Calculated properties

When Sr4Au (P2/m) is calculated with DFT-PBEsol, the V/N is 45.8 Å^3/atom.

When IrRhZnAl (F-43m) (-0.8% biaxial strain in the (110) plane) is calculated with DFT-r2SCAN, the V/N is 13.2 Å^3/atom.

When Ta3NbSb4O4 (P1) is calculated with MACE-MPA-0 (machine-learned potential), the V/N is 18.3 Å^3/atom.

We ran LAK on cadmium bromide (Fm-3m) and found that its V/N is 29.1 Å^3/atom.

We ran DFT-PBEsol on BaMgAsCl (P4/nmm) and found that its V/N is 26.6 Å^3/atom.

We ran MACE-MPA-0 (machine-learned potential) on HfAg2Au (I4/mmm) and found that its V/N is 18.2 Å^3/atom.

When Ni2MoWGe4Si4 (C222) is calculated with PET-OMat-S (machine-learned potential), the V/N is 14.4 Å^3/atom.

When PtSi (P4/nmm) is calculated with DFT-HSE06, the V/N is 14.3 Å^3/atom. Experiment gives PtSi (Pnma) a volume of 14.95 Å³/atom (diffraction).